Calculated properties

## Zr2Se3S, 2D sheet
LDA results
electron effective mass: 0.33 m_e

## Ga4As3P [Cm, No. 8], ε_biax = -3% in the (001) plane, all other strains zero
r2SCAN+D3(BJ) results
electron effective mass: 0.16 m_e
experimental value: GaP0.25As0.75 (alloy, F-43m): electron mass = 0.15 m_e (5.7e+18 carriers per cm³, 300 K, n-type, reflectivity and Faraday rotation)

## 1T-tantalum disulphide
PBE+D3(BJ) results
volume: 18.5 Å³/atom
experimental value: TaS2 (Fmm2): volume = 35.06 Å³/atom (diffraction)

## AuTe2I [Pmma, No. 51], -3% (001) biaxial strain
LAK results
remark: doubtful
density of states within about 0.2 eV of the Fermi level: 0.100 states/eV per atom

## monoclinic hafnium dioxide [P2_1/c, No. 14], shear strain of +5.4% between the [100] and [010] directions
PBE results
remark: doubtful
hole mass (harmonic mean over directions): 2.422 m_e

## Ca3Fe4Ga4 [I-43m]
PBE results
largest spin moment on one atom: 1.800 μB

## D019 Fe3Ga
PET-OMat-S (machine-learned potential) results
formation energy: -0.11 eV/atom

## Au3AsS3 [R3c, No. 161]
PET-MAD-S 1.6 (machine-learned potential) results
bulk modulus: 29 GPa

## HgZnTe2 [P-4m2, No. 115]
Stillinger-Weber (force field) results
shear modulus (Hill average): 16.64 GPa
Young's modulus (Hill average): 44.67 GPa
elastic constant C11: 75.87 GPa
elastic constant C12: 30.48 GPa
elastic constant C13: 37.06 GPa
elastic constant C33: 63.31 GPa

## MgPbBi2 [P4/mmm], +2.4% biaxial strain in the (001) plane
PET-OMAD-S (machine-learned potential) results
volume: 28.8 Å³/atom

## Cd2Zn3S3Te2 [R3m, No. 160], -1% (11-20) biaxial strain
Stillinger-Weber (force field) results
energy relative to the unstrained cell: 2.048 meV/atom
mean in-plane stress, positive in tension: -1.327 GPa

## breithauptite (nickel monoantimonide) [P6_3/mmc, No. 194], +1% (0001) biaxial strain
PBEsol results
calculated band gap: 0.00 eV